tetragonal barium titanium zirconium oxide (Ba2TiZrO6) (space group P4/mmm, tetragonal), at a pressure of 4.5 GPa | rigid-ion Morse (force field) | cell volume per atom 14 Å^3/atom
monoclinic SnMgGe2O7 (space group C2, monoclinic) | MACE-MPA-0 (machine-learned potential) | cell volume per atom 13 Å^3/atom
Nb3VO8 (space group Cmmm), -3% uniaxial strain along [010] | r²SCAN (remark: not the ground state) | cell volume per atom 11 Å^3/atom
PdPtAu2 (space group P-6m2) | r²SCAN | cell volume per atom 16 Å^3/atom
hexagonal AlB5N6 (space group P-62m, hexagonal), +3% uniaxial strain parallel to [1-100] | PET-MAD-S 1.6+D3(BJ) (machine-learned potential) | cell volume per atom 10 Å^3/atom
tetragonal aluminum tantalum carbide (AlTaC2) (space group P4/mmm, tetragonal) | PBE | cell volume per atom 11 Å^3/atom
monoclinic Si2GeSb4 (space group P21/m, monoclinic) | MACE-MPA-0 (machine-learned potential) | cell volume per atom 32 Å^3/atom
hexagonal titanium zirconium sulfide (TiZrS4) (space group P-6m2, hexagonal) | PBE+D3(BJ) | cell volume per atom 20 Å^3/atom
tetragonal Ag2KAsO4 (space group I-42m, tetragonal) | r²SCAN | cell volume per atom 15 Å^3/atom; vs experiment: volume 15.42 Å³/atom (293 K, diffraction)
orthorhombic tantalum niobium selenide (TaNbSe5) (space group Pmn21, orthorhombic) | MACE-MPA-0+D3(BJ) (machine-learned potential) | cell volume per atom 31 Å^3/atom
orthorhombic tantalum platinum silicide (TaPt2Si3) (space group Pmc21, orthorhombic) | LDA | cell volume per atom 15 Å^3/atom
c-zirconium(IV) nitride | PBEsol | cell volume per atom 11 Å^3/atom; vs experiment: volume 10.94 Å³/atom (diffraction)
cubic silver cadmium nickel selenide (Ag3CdNiSe4) (space group P-43m, cubic) | PBE | cell volume per atom 25 Å^3/atom
monoclinic GaCuSeTe (space group Cc, monoclinic), (100) plane strained biaxially by +2% | PET-OMAD-S (machine-learned potential) | cell volume per atom 25 Å^3/atom
hexagonal dinickel germanide (space group P63/mmc, hexagonal), at a pressure of 6 GPa | PBE | cell volume per atom 12 Å^3/atom
Cs2ZrI6 (space group Fm-3m), +0.8% biaxial strain in the (001) plane | LDA | cell volume per atom 40 Å^3/atom
trigonal sodium palladium carbide (Na2PdC2) (space group P-3m1, trigonal), (0001) plane strained biaxially by -1% | PET-OMat-S (machine-learned potential) | cell volume per atom 18 Å^3/atom
orthorhombic Na6CTe (space group Pmmm, orthorhombic) | PBEsol | cell volume per atom 31 Å^3/atom
orthorhombic intermetallic Fe2PtPdNi4 (space group Pmmm, orthorhombic) | EAM (force field) | cell volume per atom 12 Å^3/atom
MgO2 (space group Pa-3) | PBE | cell volume per atom 10 Å^3/atom
NaIn (space group Fd-3m) | PBE | cell volume per atom 26 Å^3/atom; vs experiment: volume 24.63 Å³/atom (diffraction)
ZnV2O6 (space group C2), at 10 GPa | LDA | cell volume per atom 10 Å^3/atom; vs experiment: ZnV2O6 (C2) at ambient pressure: volume 11.07 Å³/atom (diffraction)
rhombohedral intermetallic Li2MgMnPd4 (space group R-3m, rhombohedral), (0001) plane strained biaxially by -2.4% | PET-OMat-S (machine-learned potential) | cell volume per atom 14 Å^3/atom
cubic intermetallic TiNbRh4 (space group F-43m, cubic) | PBEsol | cell volume per atom 15 Å^3/atom
paraelectric lithium niobate, at a pressure of 10 GPa | PET-OMat-S (machine-learned potential) | cell volume per atom 10 Å^3/atom; vs experiment: LiNbO3 (R-3c) at ambient pressure: volume 10.29 Å³/atom (diffraction)
wurtzite GaN (space group P63mc), -0.75% biaxial strain in the (0001) plane | GFN1-xTB (tight binding) | cell volume per atom 13 Å^3/atom; vs experiment: unstrained GaN (P63mc): volume 11.52 Å³/atom (diffraction)
SrZrCo4As4 (space group C2/m), spins alternating (110) planes | PBEsol | cell volume per atom 15 Å^3/atom
trigonal lanthanum scandium aluminum oxide (LaScAl2O6) (space group P-3m1, trigonal), (10-10) plane strained biaxially by +1% | PBE | cell volume per atom 12 Å^3/atom
monoclinic lithium vanadium oxide (LiV2O4) (space group P21/m, monoclinic), -1.5% uniaxial strain parallel to [001] | PBE | cell volume per atom 11 Å^3/atom; vs experiment: unstrained LiV2O4 (Fd-3m): volume 10.00 Å³/atom (295 K, diffraction)
BaPbSn2O6 (space group Pmm2), at 4 GPa | PBE+D3(BJ) | cell volume per atom 14 Å^3/atom
FePdNi2 (space group R3m), -1% uniaxial strain along [0001] | MACE-MPA-0 (machine-learned potential) | cell volume per atom 13 Å^3/atom
monoclinic GeSi3O8 (space group P2/m, monoclinic) | r²SCAN | cell volume per atom 8 Å^3/atom